Computed values

compound & symmetry & system & measured & method & calculated E$_{gap}$ [eV] \\
\hline
Zn$_4$MgO$_5$ & I4/mmm & - & Mg0.2Zn0.8O (wurtzite, P63mc): band gap = 3.58 eV (film, 300 K, UV-Vis transmittance and reflectance) & B3LYP & 3.48 \\
Pt$_3$Te$_2$Se$_4$ & C2/m & - & - & vdW-DF-C09 & 0.00 \\
fluorite CdF$_2$ & - & - & band gap = 8.0 eV (approximate value) & rVV10 & 2.81 \\
BN & P-6m2 & sheet, 3 layers & BN (P-6m2): optical gap = 5.83 eV (film, 1 layer, UV-vis absorption) & non-SCC DFTB+LJ (tight binding) & 3.95 \\
WTe$_2$ & - & nanosheet & - & LDA (VWN) & 1.20 \\
diamond cubic Si & Fd-3m & (111) surface, 12.5 Å film, hydrogen-capped & bulk Si (Fd-3m): band gap = 1.1 eV (bulk) & LDA & 0.88 \\
3R-WS$_2$ & - & nanosheet, thickness of 3 layers & WS2 (R3m): optical gap = 2.12 eV (nanostructure, 1 layer, 12 K, reflection contrast) & r2SCAN+D3(BJ) & 1.32 \\
Mo$_3$Se$_5$Te & Cm & nanosheet, thickness 1 layer & - & r2SCAN+D3(BJ) & 1.50 \\
Ti$_4$N$_4$SO & Cm & - & - & r²SCAN & 2.10 \\
AlRhCo & P3m1 & - & - & revPBE & 0.00 \\
LuRbOS & R3m & (11$\bar{2}$0) slab, 3.7 Å thick & - & GGA-PBEsol & 2.98 \\
InAl$_2$P$_2$As & Cm & - & - & GGA-PBE & 1.35 \\
GeSiO$_4$ & P$\bar{4}$2$_1$m & - & - & HSE06@PBE & 4.81 \\
NbO$_2$ & C2/m & - & NbO2 (I41/a): band gap = 0.88 eV & GGA-PBE & 0.00 \\
wurtzite AlP & P6$_3$mc & (10$\bar{1}$0) slab, 16.7 Å thick & bulk AlP (zincblende, F-43m): band gap = 2.45 eV (298 K, indirect) & r2SCAN+D3(BJ) & 2.16 \\
AuRb & Pm$\bar{3}$m & (110) slab, 17.8 Å thick & - & RPBE & 0.85 \\
3R-ZrCl$_2$ & R3m & - & - & HSE06@PBE & 1.32 \\
ferroelectric TaLiO$_3$ & - & - & band gap = 4.8 eV (powder, UV-vis diffuse reflectance) & LDA & 3.71 \\
spinel Al$_2$CdO$_4$ & Fd$\bar{3}$m & - & - & LDA (VWN) & 2.56 \\
NiMo & - & (001) thin film, ~11 Å slab cut parallel to {001} of the tetragonal parent structure, with Nb occupying the outermost Mo sites & - & GGA-PBE & 0.00 \\
Ta$_3$HfSe$_5$O$_3$ & Pmm2 & - & - & GGA-PBEsol & 0.00 \\
H-phase Ti$_2$CS & - & (11$\bar{2}$0) slab, 4.7 Å thick & bulk Ti2CS (MAX phase, P63/mmc): band gap = 0 eV (a metal, no gap) & GGA-PBEsol & 0.00 \\
rutile VO$_2$ & P4$_2$/mnm & (100) slab, 11.3 Å thick & bulk VO2 (monoclinic): band gap = 0.6 eV (semiconducting phase, approximate value) & revPBE & 0.00 \\
SnCa$_2$O$_4$ & Pbam & (100) slab, 8.6 Å thick & bulk SnCa2O4 (Pbam): band gap = 5.05 eV & r²SCAN & 2.12 \\